DFT results

Fe$_3$Ir$_4$Ga (Im$\bar{3}$m) / r2SCAN meta-GGA / formation energy per atom -0.28 eV/atom
PbMgCd$_4$O$_2$(OH)$_6$F$_4$ (Pm) / G0W0@HSE06 / smallest direct quasiparticle gap from G0W0 on top of HSE06 3.44 eV / E$_g$^dir − E$_g$ (HSE06+G0W0) 0.03 eV
Sr2GaRu2VO10 (P1) / r2SCAN meta-GGA / net magnetic moment μ 0.00 μ_B/atom
BiVO$_4$ (Cmce) / r2SCAN meta-GGA / V/N 11.8 Å^3/atom; vs experiment: BiVO4 (Pbcn): volume = 13.51 Å³/atom (diffraction)
Cu$_2$MnHfS$_4$ (Pmn2$_1$) / PET-OMat, harmonic, on a structure that the potential relaxed and DFT didn't / lowest zone-center optical phonon frequency (MLIP, imaginary shown as negative) -15 cm-1 / maximum phonon frequency at Γ from a machine-learned interatomic potential (no NAC) 371 cm-1 / minimum phonon frequency over cell-doubling q-points with a machine-learned interatomic potential (negative values denote imaginary frequencies) -14 cm-1 / wavenumber of the largest imaginary mode from a machine-learned force field (written as negative, 0 if absent) -15 cm-1 / highest phonon frequency from a machine-learned interatomic potential 374 cm-1
CoPdGe (Cmcm) / r2SCAN meta-GGA / wavenumber of the lowest optical phonon at the Γ point 85 cm-1 / highest Γ-point phonon frequency without LO–TO splitting 283 cm-1
GdBi$_3$O$_6$ (Pa$\bar{3}$) / r²SCAN+rVV10 (remark: the magnetic order is undecided) / largest atomic magnetic moment 6.85 Bohr magnetons / net magnetization 0.48 T / energy by which FM order is favored over the best competing order 0.0 meV per magnetic atom
Ba$_2$Bi (I4/mmm), (101) facet / r²SCAN+rVV10 / surface energy 0.52 J/m^2
Mo$_2$B$_2$O$_9$ (Pm) / r2SCAN meta-GGA / bulk modulus B 28 GPa
SbF3 (Ama2) / diffusion Monte Carlo on cohesion (with LDA's fixed nodes, against r²SCAN) / DMC correction to the cohesive energy -0.02 eV/atom
Mn$_2$Ga$_6$P (Cmm2) / r2SCAN meta-GGA / formation energy per atom -0.19 eV/atom
Ca$_2$C$_3$ (C2/m) / AFQMC on cohesion (with the RPA's size correction) / auxiliary-field QMC cohesive energy E$_{coh}$ 5.43 eV/atom / correlation share of E$_{coh}$ 33 %